Simulation summary

* Al1 Cu2 Sc1 Se4 (No. 121), +1.5% biaxial strain parallel to (001): HSE cell volume per atom 23.4 A^3/atom
* Na8 S3 Se1 (No. 221): PET-MAD-S 1.6+D3(BJ) (machine-learned potential) cell volume per atom 23.0 A^3/atom
* Cu2 La1 Lu1 O2 S2 (No. 99): GGA-PBEsol cell volume per atom 15.2 A^3/atom
* Sc4 Se1 Te7 (No. 8): GGA-PBEsol cell volume per atom 25.2 A^3/atom
* Nb6 Pt1 Sn1 (No. 200): HSE cell volume per atom 17.7 A^3/atom
* N1 Nb1 Ti1 (No. 157): r²SCAN cell volume per atom 12.8 A^3/atom
* Au2 Pd1 (No. 12): r²SCAN cell volume per atom 16.6 A^3/atom
* Ge3 S5 Se1 (No. 146): vdW-DF2 cell volume per atom 22.9 A^3/atom
* CuAl2-type Ta$_2$Ni: rMS-RPBEl cell volume per atom 15.4 A^3/atom; vs measured: volume = 15.55 Å³/atom (diffraction)
* La2 O6 Sn1 Sr1 (No. 148), uniaxial [11$\bar{2}$0] strain of -4.5%: GGA-PBEsol cell volume per atom 15.2 A^3/atom
* Al1 La1 N1 Y2 (No. 123): PET-OMAD-S (machine-learned potential) cell volume per atom 22.8 A^3/atom
* Cd1 O3 Zr1 (No. 62): GGA-PBEsol cell volume per atom 12.5 A^3/atom
* Ga1 Li2 Mg2 O6 Tl1 (No. 5), +0.75% biaxial strain parallel to (001): MACE-MPA-0 (machine-learned potential) cell volume per atom 10.4 A^3/atom
* Co1 Nb1 Ti4 (No. 123): GGA-PBEsol cell volume per atom 15.4 A^3/atom
* Ga1 Hf2 N1 (No. 160), at 5 GPa: SCAN cell volume per atom 14.7 A^3/atom
* 3R-TaS$_2$, +2% biaxial strain parallel to (0001): rev-vdW-DF2 cell volume per atom 19.8 A^3/atom; vs measured: unstrained TaS2 (Fmm2): volume = 35.06 Å³/atom (diffraction)
* Co2 Cs1 P2 (No. 139), uniaxial [001] strain of +1.6%: GAM cell volume per atom 20.6 A^3/atom
* Rh2 Sr1 Zn1 (No. 166): GGA-PBEsol cell volume per atom 21.7 A^3/atom
* Al2 As1 In2 P1 Sb2 (No. 42): MACE-MPA-0 (machine-learned potential) cell volume per atom 28.5 A^3/atom
* Ge2 Ir1 (No. 191): PET-OMat-S (machine-learned potential) cell volume per atom 16.4 A^3/atom
* Cd1 Te4 Zn3 (No. 215): LDA cell volume per atom 28.8 A^3/atom
* Au3 In1 (No. 59): PET-OMAD-S (machine-learned potential) cell volume per atom 17.9 A^3/atom; vs measured: volume = 17.98 Å³/atom (diffraction)
* Al1 O4 W1 (No. 14): PET-OMAD-S (machine-learned potential) cell volume per atom 10.1 A^3/atom; vs measured: Al1 O4 W1 (C2/m): volume = 9.78 Å³/atom (diffraction)
* S2 Sc1 (No. 12): r²SCAN cell volume per atom 19.7 A^3/atom